At the PBE level, In₂AgGe₂ [#141] shows a formation energy per atom of 0.17 eV per atom.

According to PBEsol, cubic GeTe has a mean atomic volume of 25.8 Å^3/atom. In the lab, it shows a volume of 27.27 Å³/atom (diffraction).

According to PBEsol, ordered Hf₀.₂₅Zr₀.₇₅O₂ [#115] (uniaxial [110] strain of +1%) has a mean atomic volume of 11.1 Å^3/atom.

According to MACE-MPA-0 (machine-learned potential), BVC₂ [#160] has a frequency of the lowest Γ-point optical mode (negative values denote imaginary frequencies) of 97.70 cm^-1.

At the LDA level, RuNb [#187] (using the MoRu cell parameters) shows a calculated bandgap of 0.00 eV.

At the SevenNet-0 (machine-learned potential) level, MgAlCH [#123] (uniaxial [110] strain of -1.5%) (remark: doubtful: it relaxed to a cell whose proportions differ from the given one's by over 8%) shows a mean atomic volume of 9.5 Å^3/atom.

At the PBE level, BiGaNi₂ [#31] (uniaxial [001] strain of +1.5%) shows an a of 4.032 Å, a b of 6.191 Å, a c lattice constant of 5.249 Å, a crystal density of 10.04 g/cm^3, a mean nearest-neighbour distance of 2.541 Å and a shortest Bi–neighbor distance in the first coordination shell of 2.765 Å.

According to SevenNet-0 (machine-learned potential), CrVLu₂O₆ [#123] has a frequency of the lowest Γ-point optical mode (negative values denote imaginary frequencies) of -247.6 cm^-1.